Calculated properties

According to r2SCAN, Na2CuSnCl6 (space group R3) has a lattice parameter along the a axis of 6.753 angstrom, a c-axis lattice parameter of 18.05 angstrom, a density of 3.082 g/cm^3, an average nearest-neighbour interatomic distance of 2.559 angstrom, a shortest Cu–neighbor distance in the first coordination shell of 2.457 angstrom and a distance from copper to the furthest atom in its first coordination sphere of 2.515 angstrom. According to r2SCAN, orthorhombic Ti3Sn (-4.5% (001) biaxial strain) has a lattice parameter along the a axis of 5.475 angstrom, a cell length b of 10.02 angstrom, a c-axis lattice parameter of 4.873 angstrom, a density of 6.518 g/cm^3, an average nearest-neighbour interatomic distance of 2.693 angstrom and a shortest Ti–neighbor distance in the first coordination shell of 2.646 angstrom. When Ti3Sn (Cmcm) is measured, a = 5.87, b = 10.37, c = 4.76 Å (93 K, powder X-ray diffraction, on the paper's own axes). When unstrained Ti3Sn (P63/mmc) is measured, the density is 6 g/cm³.